Calculated properties

Task: estimate the DD-r2SCANH result for tetragonal Na2KRbSe2 in P4mm.
Answer: calculated smallest direct gap 4.147 eV

Q: What does GGA-PBEsol give for HgZn5S4Se2 in P3m1 (remark: doubtful)?
A: The total (electronic + ionic) dielectric constant is 10.9.

Q: What does r²SCAN give for tetragonal MoWNbTa in P4mm?
A: The in-plane ρλ product is 7.062 10⁻¹⁶ Ω m² and the ρλ product along [001] is 7.517 10⁻¹⁶ Ω m².

Task: estimate the HSE result for rhombohedral AlIn4PAs4 in R3m.
Answer: calculated energy gap 0.94 eV

Task: estimate the PET-OMat-S (machine-learned potential) result for VMnFeSn in F-43m.
Answer: formation enthalpy -0.04 eV per atom

Q: What does GGA-PBEsol give for monoclinic AlGaInP3 in Cm (same cell size and shape as InGaAlAs3)?
A: The calculated smallest direct gap is 0.897 eV.

Q: What does Stillinger-Weber (force field) give for rhombohedral Zn5Cd2S7 in R3m?
A: The min. optical phonon freq. at Γ (imag. as negative) is 36.24 cm^-1.

Q: What does r²SCAN give for SrAl2C2 in P-3m1 (+1% biaxial strain in the (0001) plane, other dimensions held)?
A: The calculated energy gap is 0.69 eV.

Q: What does GGA-PBEsol give for rhombohedral GeSi13 in R3m?
A: The electron effective mass m* is 0.26 m₀.

Task: estimate the optB88-vdW result for rhombohedral Cu3Au2 in R-3m.
Answer: near-Fermi-level density of states (DOS, window half-width ≈ 0.2 eV) 0.296 states/eV per atom

Q: What does HSE give for rhombohedral AlSr5 in R32 (same cell size and shape as Sr5Mg) (remark: doubtful: the average over energy may be far from the value at the Fermi level itself, and can even change the other way)?
A: The near-Fermi-level density of states (DOS, window half-width ≈ 0.2 eV) is 1.024 states/eV per atom.

Q: What does r²SCAN give for PbTe in P63/mmc (+1.2% biaxial strain in the (11-20) plane)?
A: The out-of-plane strain normal to (11-20) is -1.227 %.

Q: What does GGA-PBEsol give for rhombohedral FeRbF6 in R-3m?
A: The isotropic shear modulus μ (Hill approximation) is 6.36 GPa, the VRH Young's modulus is 16.69 GPa, the second-order elastic constant C11 is 25.58 GPa, the second-order elastic constant C12 is 11.01 GPa, the second-order elastic constant C13 is 6.88 GPa and the second-order elastic constant C33 is 33.23 GPa.

Q: What does PBEsol on HSE06 bands + SOC give for antifluorite magnesium silicide (under biaxial strain of -1% in the (111) plane)?
A: The direction-averaged μe at 300 K is 572.9 cm²/Vs, the average electron mobility in the strained plane at 300 K is 504.7 cm²/Vs, the electron mobility μ⊥ (perpendicular to the strained plane, T = 300 K) is 709.3 cm²/Vs, the direction-averaged hole drift mobility at 300 K is 196.2 cm²/Vs, the 300 K average hole mobility in the plane of the applied strain is 253.6 cm²/Vs and the hole drift mobility perpendicular to the plane of strain (T = 300 K) is 81.49 cm²/Vs.
When unstrained Mg2Si (Fm-3m) is measured, the electron mobility is 405 cm²/(V s) (300 K, Hall mobility) and the hole mobility is 65 cm²/(V s) (300 K, Hall mobility).

Task: estimate the r²SCAN result for zinc-blende cadmium telluride in F-43m (remark: doubtful).
Answer: total (electronic + ionic) dielectric constant 10.7
In the lab, CdTe (F-43m) shows a static permittivity of 10.5 (300 K).

Q: What does r²SCAN give for cubic Ga4Sb3P in P-43m?
A: The ΔE_mix vs. F-43m GaP and F-43m GaSb is 53.36 meV atom⁻¹.